DFT results

CoFeMn2 (Immm), +2.4% isotropic strain within the (001) plane by LDA → density of states within about 0.2 eV of the Fermi level 1.514 states/eV per atom, mean Fermi velocity 2.157 10⁵ m/s, spin polarisation near the Fermi level 30.97 %, largest spin moment on one atom 2.063 μB
Fe3Co3Ga2C (P4mm), at 6 GPa by PBE → net magnetic moment 0.81 μB/atom
cubic Laves phase W2Hf by LDA → formation energy -0.15 eV/atom
Co2P (Fm-3m), +2.25% biaxial strain in the (001) plane by LDA → volume 11.2 Å³/atom; vs experiment: unstrained Co2P (Pnma): volume 10.92 Å³/atom (diffraction)